Simulation summary

Cu2ZnPbSe4 in I-4, No. 82 / DFT-LDA (remark: doubtful: it includes the strain energy of another functional's geometry) / formation energy from the elements -0.3 eV per atom
tantalum tetratelluride in P4/mcc, No. 124, [110]–[001] shear strain: +3.38% / r2SCAN meta-GGA / strain energy per atom 1.573 meV/atom / shear stress 0.496 GPa
Fe2CoGe in F-43m, No. 216 / AM05 / net spin moment 1.2 μB/atom; vs lab value: saturation moment per atom 1.25 μB (polycrystal, 5 K, SQUID magnetometry at 5 T)
FeCuP in P4/nmm / DFT (PBEsol) / electronic DOS in a window of about ±0.2 eV centered on the Fermi energy 0.475 states/eV per atom / Voigt–Reuss–Hill shear modulus 51.44 GPa / modulus of elasticity (Hill average) 141.3 GPa / C11 293.3 GPa / C12 108.2 GPa / C13 131.4 GPa
HfSeH2 in R-3m, No. 166, biaxial ε∥ = -1%, (0001) plane / r²SCAN+D3(BJ) / volume 12 A^3/atom
In3Ga2Sb5 in I-4m2 / DFT (PBEsol) / volume 32 A^3/atom
Sc3CuIn2 in P4/mmm, No. 123 / DFT (PBEsol) / net spin moment 0.0 μB/atom
Ta2W4Ti in R-3m, No. 166 / PET-MAD-S 1.6 (machine-learned potential) / incompressibility 189 GPa
Hg2SeTe in Pmmn / DFT (PBEsol) (remark: doubtful) / electronic DOS in a window of about ±0.2 eV centered on the Fermi energy 0.494 states/eV per atom
TaMo3 in P2/m, No. 10 / r2SCAN meta-GGA / electrical resistivity at 300 K 5 μΩ·cm
TaAl in P213, No. 198 / r²SCAN+SOC / volume 17 A^3/atom
Sr2SeS2 in C2/m / DFT (PBEsol) / directionally averaged hole effective mass (harmonic mean) 0.673 m_e / Voigt–Reuss–Hill shear modulus 16.26 GPa / modulus of elasticity (Hill average) 43.89 GPa / Poisson's ratio (Voigt–Reuss–Hill average) 0.350 / aggregate compressional wave velocity VP 4.184 km s⁻¹
CuInSb in P4/nmm / r2SCAN meta-GGA / electrical resistivity at 300 K 11 μΩ·cm
YMo2Si2C in P4/mmm, No. 123 / PBEsol+SOC / calculated band gap Eg 0.0 eV
paramontroseite vanadium dioxide in Pnma, No. 62, biaxial ε∥ = -1%, (001) plane / r2SCAN meta-GGA / net spin moment 0.3 μB/atom
MgCd2Zn2Te5 in R3m, No. 160 / r2SCAN meta-GGA / mass per unit volume 5.245 g cm⁻³ / average nearest-neighbor distance 2.727 angstrom / lattice constant a 4.485 angstrom / c 55.48 angstrom / mean distance between the tellurium site and the 4 closest atoms 2.758 angstrom